First-principles data

| Formula | Symmetry | System | experiment | Functional | Remark | Volume [Å³ per atom] |
|---|---|---|---|---|---|---|
| Mg2Cd5STe6 | Cm | - | - | DFT-r2SCAN | - | 33.1 |
| Cd3HgZn4Te8 | R3m | - | - | DFT-PBEsol | - | 31.1 |
| Al$_{2}$CuCo | Cmme | - | - | PET-OMat-S (machine-learned potential) | - | 12.5 |
| Ti2WSi3C6 | P3m1 | - | - | PET-OMat-S (machine-learned potential) | - | 11.8 |
| Zr2AgNi3In2 | P-4m2 | - | - | SOGGA11 | - | 17.5 |
| Sc3Ga2Al3P8 | Cmm2 | -1.6% biaxial strain in the (001) plane | - | PET-MAD-S 1.6 (machine-learned potential) | - | 22.2 |
| MnCu4Sn | R3m | - | - | PET-OMat-S (machine-learned potential) | - | 14.3 |
| Pb$_{3}$Al$_{2}$La$_{2}$Ge | P3m1 | -0.8% [11$\bar{2}$0] uniaxial strain | - | DFT-PBEsol | - | 27.5 |
| Ba2SrRuO6 | Fm-3m | - | - | optB88-vdW | - | 15.9 |
| ZnPb$_{3}$STe$_{3}$ | R3m | - | - | PET-OMat-S (machine-learned potential) | - | 39.2 |
| In$_{2}$IrBa | Cmcm | at 1 gigapascals | In2IrBa (Cmcm) at ambient pressure: volume = 25.71 Å³/atom (diffraction) | DFT (LDA) | - | 23.9 |
| ordered Sr$_{0.5}$Ca$_{0.5}$Co$_{2}$N$_{2}$ | I422 | - | - | vdW-DF3-opt2 | - | 14.3 |
| ScInGaAlAs4 | Pm | at 2 GPa | - | DFT-PBEsol | - | 24.6 |
| ordered HfZrMo$_{0.75}$W$_{0.25}$Ir | P$\bar{4}$3m | (001) biaxial strain, ε = +1.5% | - | DFT-PBEsol | - | 17.6 |
| CaCoGe | P4/nmm | - | - | DFT-PBEsol | - | 18.3 |
| ReMoTa$_{2}$ | Fm$\bar{3}$m | - | - | DFT-r2SCAN | - | 16.4 |
| RhTi$_{3}$ | Cmcm | - | - | PET-OMat-S (machine-learned potential) | - | 15.8 |
| GaCd$_{2}$LiS$_{4}$ | I$\bar{4}$ | (001) biaxial strain, ε = +1.5% | - | DFT-r2SCAN | - | 22.7 |
| C$_{24}$H$_{20}$Si | P$\bar{4}$2$_{1}$c | (110) biaxial strain, ε = +1% | unstrained C24H20Si (P-421c): volume = 10.29 Å³/atom (293 K, diffraction) | r2SCAN+D3(BJ) | doubtful: the cell isn't fully relaxed | 9.6 |
| Sb$_{2}$Ga$_{3}$As$_{5}$ | Imm2 | - | - | DFT-PBEsol | - | 26.5 |
| Mn4Rh4Ir3PtSi4 | P-43m | - | - | DFT-PBEsol | - | 13.2 |
| C18H12ClN3O3 | P-1 | at 8 GPa | C18H12ClN3O3 (P-1) at ambient pressure: volume = 10.51 Å³/atom (293 K, diffraction) | r2SCAN+D3(BJ) | - | 7.7 |
| Cu$_{3}$MoTi$_{4}$ | P4/mmm | -1.6% [100] uniaxial strain | - | DFT-PBEsol | - | 14.4 |
| AgYSe$_{2}$ | C2/m | (100) biaxial strain, ε = -3% | - | DFT-PBEsol | - | 23.8 |